1. Mo2NiB2 (space group Immm): r²SCAN enthalpy of formation -0.51 eV atom⁻¹
2. (111)-oriented PdAu surface (space group I41/amd): r²SCAN surface energy per unit area 1.42 J/m²
3. zinc tantalate (space group P42/mnm): r²SCAN εs 39.6; vs measured: ZnTa2O6 (Pbcn): static permittivity = 37.6 (ceramic, microwave frequency)
4. (100)-oriented Y2Mo4O15 surface (space group P21/c): r²SCAN (remark: may be polar) surface energy per unit area 0.83 J/m²
5. Cu30Si2H (space group P4/mmm), no spin: r²SCAN enthalpy of formation 0.03 eV atom⁻¹
6. 4H-strontium manganite (space group P63/mmc): r²SCAN largest atom-resolved magnetic moment 2.38 μB, spontaneous magnetization 0.00 T, energy advantage of parallel spin alignment over the best alternative arrangement -105 meV per magnetic atom; vs measured: SrMnO3 (cubic, Pm-3m): ordered moment = 2.6 μB (for Mn, 77 K)
7. zinc-blende MgSe (space group F-43m): HSE06 calculated bandgap 3.60 eV; vs measured: band gap = 4.05 eV (zinc blende, 300 K)
8. Pd16B3 (space group C2/c), (100) surface: r²SCAN surface energy per unit area 1.73 J/m²
9. MoSi (space group P4/nmm), dilute As solute: r²SCAN dilute heat of solution of As 0.03 eV, solution energy of As at the solubility limit 0.36 eV, relaxation volume of the As solute 2.6 Å^3
10. MgAl2GeN4 (space group I-42m): r²SCAN effective mass of electrons 0.36 m0
11. RbScO2 (space group R-3m): r2SCAN+rVV10 V/N 14.5 A^3/atom; vs measured: RbScO2 (P63/mmc): volume = 14.63 Å³/atom (diffraction)
12. (11-20)-oriented CdGa4As4Se surface (space group R3m): r²SCAN surface energy per unit area 0.60 J/m²
13. (210)-oriented half-Heusler LiGaSn surface: r²SCAN surface energy per unit area 0.83 J/m²
14. BaHf(PO4)2 (space group C2/m): HSE06 calculated bandgap 6.82 eV
15. YIn2Sn (space group P4/mmm): r²SCAN shear modulus of elasticity 22 GPa, Young's modulus E 59 GPa
16. (100)-oriented MgAg4In surface (space group C2/m): r²SCAN (remark: on (100), O next to Mg, H to Ag) DFT-r2SCAN reaction barrier for H2O dissociation starting from the free molecule and clean surface 0.37 eV, dissociation barrier of adsorbed H2O (r2SCAN) 1.05 eV, transition-state energy ETS for dissociative adsorption of H2O (r²SCAN) 0.37 eV